Calculated properties

Within LDA, Sb2Ge2Se5 [P-3m1] is found to have a highest zone-centre vibration of the computed cell of 211.1 cm⁻¹.
The neutral nickel vacancy (V_Ni) in Co3NiSi4 [No. 146] (32-atom supercell, referenced to the pure elements) was studied in PBE (remark: doubtful: it includes the strain energy of another functional's geometry), where its formation energy equals 1.07 eV.
a (100)-oriented FeB-type titanium monosilicide surface (6.5 Å thin film) was studied in PBE, where its surface energy equals 2.29 J/m².
a (11-20)-oriented Ga3PAsSb surface [No. 156] (4.1 Å thin film) was studied in PBE, where its ionization potential equals 5.04 eV.
a (110)-oriented NaCl-type barium selenide surface (9.3 Å thin film) was studied in r2SCAN, where its mean distance to the nearest neighbour equals 3.167 Å, its distance between the film's outermost nuclei equals 6.842 Å and its shortest distance between two atoms equals 3.155 Å.
Within r2SCAN, AlBP2 [No. 156] is found to have a lattice constant a of 3.508 Å and a lattice constant c of 17.94 Å.
Within EAM (force field), a (10-11)-oriented Pd2Cu3 surface [No. 166] (4.7 Å thin film) is found to have a surface energy of 1.70 J/m².
strontium plumbate (SrPbO3) [No. 74] was studied in PBEsol, where its formation energy equals -1.82 eV per atom. In the lab, SrPbO3 (Pnma) shows a formation enthalpy of -949.4 kJ/mol (powder, 298.15 K, isoperibol solution calorimetry in 6M HCl).
An arsenic-for-selenium substitution (As_Se) in vanadium diselenide (VSe2) [No. 164] (biaxial ε∥ = +1.5% on (0001), doping level 1/16) was studied in r2SCAN, where its density of states within about 0.4 eV of the Fermi level equals 0.507 states/eV per atom, its spin polarisation near the Fermi level equals 9.37 % and its largest spin moment on one atom equals 1.243 μB.
A germanium-for-phosphorus substitution (Ge_P) in Al2NP [No. 156] (1/9 substitution) was studied in PBEsol, where its substitution energy equals 2.06 eV.
S substituting for P in In3PAs2 [P3m1] (1 in 4) was studied in PBE+D3(BJ) (remark: doubtful: it includes the strain energy of another functional's geometry), where its substitution energy equals -0.27 eV.
a (11-20)-oriented ilmenite cadmium metastannate surface (5.5 Å thin film) was studied in r2SCAN, where its electron affinity equals 5.10 eV.